Simulation summary

At the r2SCAN+U+rVV10 level, the (010) surface of CuTiF6 (copper(II) hexafluorotitanate) (P-1) shows a surface energy σ of 0.3 J/m^2. At the the study of doping limits (r2SCAN, against HSE06's band edges) level, BaAu2P4 (Fddd) shows an n-type Fermi-level pinning position below the conduction band edge of -0.44 eV. According to r²SCAN, Co2Pd4As3 (Amm2) has a shear modulus G of 49 GPa and an elastic modulus (E) of 134 GPa. At the r²SCAN level, Nd2MgTiO6 (neodymium magnesium titanate) (P21/c) shows a theoretical density of 6.36 g cm⁻³ and an energy above the convex hull of competing phases of -26 meV/atom. According to DD-RSH-CAM with spin-orbit coupling, CdZnTe2 (I-42d) has a theoretical electronic band gap of 2.0 eV. At the r²SCAN level, Sr3NiPtO6 (R-3c) shows a ΔH_f of -2.1 eV per atom. According to r²SCAN, Ni24Ge8N (Pm-3m) (no spin) has a theoretical density of 9.17 g cm⁻³, an E_coh of 4.66 eV per atom and a N(E_F) of 0.683 per eV per atom. At the r²SCAN level, Rh2SnGe (P21/c) shows a magnetic moment of 0.0 μ_B/atom. At the HSE06+D3 level, Pb2MgTeO6 (Fm-3m) shows a mean atomic volume of 12 A^3/atom. Experimentally, Pb2MgTeO6 (Fm-3m) has a volume of 12.72 Å³/atom (diffraction). According to r²SCAN, Ti3GaO (Cmcm) has a magnetic moment of 0.0 μ_B/atom. According to r2SCAN+rVV10, MgRh2Te4 (C2/m) (no spin) has a theoretical density of 7.00 g cm⁻³, an E_coh of 3.78 eV per atom and a N(E_F) of 0.525 per eV per atom. At the r²SCAN level, Sc3PdCu8 (P3m1) shows a K_0 of 128 GPa. According to HSE, In7TiV8O32 (C2/m) has a mean atomic volume of 13 A^3/atom. According to DFT-LDA, a (001)-oriented BaTi2As2O surface (P4/mmm) has a surface energy σ of 0.7 J/m^2. At the r²SCAN level, Ga3SiCN3 (Pmn21) shows a mean atomic volume of 11 A^3/atom. At the GW (G₀W₀@r2SCAN) level, TlLuTe2 (R-3m) (start: r²SCAN) shows a theoretical electronic band gap of 1.4 eV.